crystal, space group, expt., theory, incompressibility [GPa]
GaAlPSb, Pmm2, -, r2SCAN meta-GGA, 69
HfP2S6, Fdd2, -, MACE-MPA-0 (machine-learned potential), 10
MnVAs2, P-3m1, -, PET-OMat-S (machine-learned potential), 103
Zn2SnGeN4, Pc, -, PET-OMat-S (machine-learned potential), 142
Zn6STe5, P-4m2, -, PET-MAD-S 1.6 (machine-learned potential), 50
Ba2InVO6, P4/mmm, -, PET-OMAD-S (machine-learned potential), 139
fcc Au, -, "bulk modulus = 173.2 GPa (298 K, isothermal)", DFT (PBE), 139
Li3As, Fm-3m, -, DFT (PBEsol), 41
ordered GaSe0.75S0.25, P3m1, -, PBE+D3(BJ), 32
Cs3IBr2, P-6m2, -, DFT (PBE), 9
cubic InN, -, "InN (P63mc): bulk modulus = 125.5 GPa (powder, x-ray diffraction in a diamond-anvil cell)", r2SCAN meta-GGA, 139
Lu3InN4, C2/c, -, PET-MAD-S 1.6 (machine-learned potential), 166